First-principles data

crystal, space group, system, observed, functional, remark, result
4H-SiC, P63mc, +2.4% biaxial strain in the (0001) plane, -, GGA-PBE, -, ε_⊥ (normal to the (0001) plane) -0.427 %
Rb2Te, #194, at 3 GPa, -, GGA-PBE, -, hole effective mass (harmonic mean over directions) 0.405 mₑ
SiGe, I212121, -, -, GGA-PBEsol, -, ΔE_f 0.01 eV atom⁻¹
ordered Sr0.5Ca0.5AlO3, #123, -0.75% uniaxial strain along [001], -, GGA-PBE, -, unit-cell parameter a 5.380 angstrom; c-axis lattice parameter 3.761 angstrom; ρ 4.235 g/cc; average distance from each atom to its closest neighbor 2.048 angstrom; shortest center-to-vertex distance in the O coordination polyhedron 1.881 angstrom; longest O–X distance (X = first-shell neighbor) 1.902 angstrom
CoPtAl2, P4/mmm, on the lattice of CoNiAl2, -, GGA-PBE, -, net magnetization 0.18 μ_B/atom
Ti2ZrBa3O9, #99, -, -, rev-vdW-DF2, -, calculated smallest valence-to-conduction band gap at the same k-point 2.055 eV
CrTiCN, R3m, on the lattice of VTiCN, -, GGA-PBE, -, density of states within about 0.2 eV of the Fermi energy 0.716 states/eV per atom; mean magnitude of the group velocity on the Fermi surface 2.373 10⁵ m/s; spin polarization near the Fermi level 45.79 %; maximum spin magnetic moment on a single atom 1.670 μB
NiPtSi, #216, -, -, GGA-PBE, -, density of states within about 0.2 eV of the Fermi energy 0.625 states/eV per atom; mean magnitude of the group velocity on the Fermi surface 6.524 10⁵ m/s
ZrSrO3, #63, -, ZrSrO3 (Pnma): volume 13.79 Å³/atom (diffraction), vdW-DF, -, cell volume per atom 14.7 Å^3/atom
Na2Be2AsSb, P-6m2, -, -, GGA-PBEsol, doubtful, static k value 13.9
clinoenstatite (MgSiO3), -, -, volume 10.39 Å³/atom (diffraction), PET-OMAD-S (machine-learned potential), -, cell volume per atom 10.5 Å^3/atom
HfCo2, Fd-3m, -, volume 13.68 Å³/atom (diffraction), GGA-PBEsol, -, cell volume per atom 13.0 Å^3/atom
β-Mg2P2O7, -, -, -, LAK, -, hole effective mass (harmonic mean over directions) 2.210 mₑ
Sn2Ni3PdSi2, #6, -, -, PET-OMat-S (machine-learned potential), -, B_0 118 GPa
Ca3NP, #221, -, -, PBE0@PBE, -, calculated smallest valence-to-conduction band gap at the same k-point 2.532 eV
ordered Ba0.5Sr0.5Zr0.5Ti0.5O3, #25, -1.5% uniaxial strain along [001], -, MACE-MPA-0 (machine-learned potential), -, cell volume per atom 14.0 Å^3/atom
orthorhombic MnP, #62, -, volume 12.34 Å³/atom (diffraction), PET-OMat-S (machine-learned potential), -, cell volume per atom 12.1 Å^3/atom
hexagonal La2O3, -, "+3% biaxial strain in the (0001) plane, other dimensions held", unstrained La2O3 (P-3m1): band gap 6.0 eV (approximate), PBE+D3(BJ), -, calculated energy band gap 3.63 eV
calcite-type VBO3, -, -, "a = 4.573, c = 14.32 Å (diffraction)", GGA-PBE, -, unit-cell parameter a 4.638 angstrom; c-axis lattice parameter 14.67 angstrom; ρ 4.002 g/cc; average distance from each atom to its closest neighbor 1.518 angstrom; shortest center-to-vertex distance in the B coordination polyhedron 1.387 angstrom; longest B–X distance (X = first-shell neighbor) 1.387 angstrom
GeSc2Se2Te2, I-4m2, -1.6% biaxial strain in the (001) plane, -, GGA-PBEsol, -, cell volume per atom 24.7 Å^3/atom
ScNiO3, P4mm, at 4.5 GPa, -, GGA-PBEsol, -, calculated energy band gap 0.00 eV
Ni9Fe2Mn, #123, +3% biaxial strain in the (110) plane, -, GGA-PBEsol, -, cell volume per atom 11.1 Å^3/atom
ordered Ga0.5Al0.5P, #160, on the lattice of GaAlAs2, -, GGA-PBE, -, B_0 44 GPa
siderite (FeCO3), -, -1.5% uniaxial strain along [1-100], "unstrained FeCO3 (siderite, R-3c): a = 4.689, c = 15.373 Å, density 4 g/cm³ (specific gravity of mineral)", r²SCAN, -, unit-cell parameter a 4.659 angstrom; c-axis lattice parameter 15.08 angstrom; ρ 4.029 g/cc; average distance from each atom to its closest neighbor 1.455 angstrom; shortest center-to-vertex distance in the O coordination polyhedron 1.290 angstrom; longest O–X distance (X = first-shell neighbor) 1.291 angstrom
BiHg2Cl, #160, -, -, RPBE, -, density of states within about 0.2 eV of the Fermi energy 0.200 states/eV per atom
Pb3MgSe4, R-3m, -, -, GFN1-xTB (tight binding), -, elastic stiffness coefficient c44 50.15 GPa; Poisson's ratio (Voigt–Reuss–Hill average) 0.330; polycrystalline longitudinal elastic wave velocity v_l 3.877 km/s; polycrystalline shear wave velocity 1.955 km/s; Θ_D (elastic) 224.7 K
TiSnPb2O6, #160, -, -, HSE, -, calculated smallest valence-to-conduction band gap at the same k-point 4.241 eV
Ga4TeSe2S, P3m1, -, -, LDA, -, hole effective mass (harmonic mean over directions) 0.215 mₑ
Ag8LuRbSb4, #12, -, -, GGA-PBEsol, -, density of states within about 0.4 eV of the Fermi energy 0.223 states/eV per atom
Fe4AlZr, #51, spins ferromagnetic, -, PW91, -, density of states within about 0.4 eV of the Fermi energy 0.844 states/eV per atom; spin polarization near the Fermi level -3.36 %; maximum spin magnetic moment on a single atom 1.739 μB
Nb5TaN6, #25, +2% uniaxial strain along [100], -, HSEsol, -, calculated energy band gap 0.00 eV
VHfTaC3, P-3m1, +0.8% uniaxial strain along [0001], -, GGA-PBE, -, "density of states within about 0.4 eV of the Fermi energy 0.350 states/eV per atom; strain energy E_s 0.861 meV atom⁻¹; uniaxial stress (+ tensile, − compressive) 3.452 GPa"